We ran r2SCAN on the (0001) surface of Li12Ag6In (R-3) and found that its work function is 3.55 eV.

When neodymium iron oxide (NdFeO₃) (#62) is calculated with r²SCANh, the volume is 11.8 Å³/atom. In the lab, it shows a volume of 11.82 Å³/atom (293 K, diffraction).

We ran r2SCAN on sodium yttrium oxide (NaYO₂) (#15) and found that its net magnetic moment is 0.00 μB/atom.

We ran a search for surface states (r²SCAN+rVV10) on chalcopyrite GaCuTe₂ (#122) (remark: may differ on a face or cut of like energy) and found that its computed reach of empty surface states into the gap is 0.00 eV, its computed reach of filled surface states into the gap is 0.00 eV and its computed part of the gap that surface states fill is 0.00 eV.